Simulation summary

| compound | symmetry | system | theory | remark | calculated bandgap [eV] | experimental value |
|---|---|---|---|---|---|---|
| InAlS3(10-10) surface | P63/mmc, no. 194 | film 6.8 angstroms in thickness | HSE06@PBE | - | 2.1 | - |
| sapphire (aluminum oxide) | - | (0001) surface, film 6.5 angstroms in thickness | HSE06@PBE | - | 6.9 | bulk Al2O3 (hR10, R-3c): band gap = 8.7 eV (ceramic, >99% purity) |
| 3C-silicon carbide(110) surface | F-43m, no. 216 | slab thickness 7.8 Å, H-passivated | PBE0@PBE | - | 3.7 | bulk SiC (beta, F-43m): band gap = 2.4 eV |
| MgPbSeTe | R3m | (11-20) surface, 8.5 Å film | HSE06@PBE | - | 2.1 | - |
| LiAgPdH2 | Cmcm | - | WC | - | 0.0 | - |
| alpha-Ta2C | P-3m1 | (10-10) surface, 5.4 Å film | rev-vdW-DF2 | - | 0.0 | bulk Ta2C (P-3m1): band gap = 0 eV (a metal, no gap) |
| PbS | - | (001) film, about 15 Å thick, with Cd for the outermost Pb | PBEsol+U | - | 0.0 | - |
| Pd2NiIr5Si8 | Cm, no. 8 | - | r²SCAN | - | 0.0 | - |
| ordered Hg0.5Zn0.5S | P63mc, no. 186 | - | HSE | - | 1.4 | - |
| ordered LiMg0.5Hg0.5 | P4/mmm, no. 123 | - | GGA-PBEsol | - | 0.0 | - |
| BaYAs | I4/mmm | (100) surface, 8.9 Å film | GGA-PBE | - | 0.0 | - |
| baddeleyite titania(001) surface | - | film 7.5 angstroms in thickness | GGA-PBE | doubtful: the cells may differ in a second way, such as a distortion that only some of them made, so their differences needn't come from the stated change | 2.8 | bulk TiO2 (anatase, I41/amd): band gap = 3.2 eV |
| CaHBr | P4/nmm | sheet, 3 layers | HSE06@PBE | - | 5.5 | - |
| YGaO3 | R3c, no. 161 | - | PBE0@PBE | - | 5.7 | - |
| AgNO2 | Imm2 | sheet, 1 layer | rVV10 | - | 1.2 | - |
| AlB3Sb4 | P-43m, no. 215 | - | HSE | - | 0.4 | - |
| VNiF(11-20) surface | R3m, no. 160 | film 6.6 angstroms in thickness | revPBE | - | 0.0 | - |
| LuRu2Si2 | I4/mmm | (100) surface, 6.2 Å film | GGA-PBEsol | - | 0.0 | - |
| ordered CdS0.5Se0.5(11-20) surface | R3m, no. 160 | film 4.2 angstroms in thickness | HSE06@PBE | - | 2.9 | - |
| ordered InAs0.75P0.25 | P-43m, no. 215 | - | HSE03 | - | 0.3 | - |
| lithium bismuthate | R-3c, no. 167 | - | HSE06@PBE | - | 1.7 | LiBiO3 (Pccn): optical gap = 1.8 eV (diffuse reflectance) |
| ordered HfS1.25Se0.75 | Cm, no. 8 | free-standing 2D crystal, 2-layer-thick film | vdW-DF-cx | - | 0.8 | - |
| SnSb2Te4 | R-3m, no. 166 | free-standing 2D crystal, thickness 1 layer | DFT-LDA | - | 0.7 | - |
| CuPt-type In0.5Ga0.5As(11-20) surface | - | film 10.4 angstroms in thickness | HSE | - | 1.4 | In0.5Ga0.5As (alloy, F-43m): band gap = 0.72 eV (polycrystal, 300 K, direct, n = 5e16 to 2.5e18 cm-3, photoconductivity) |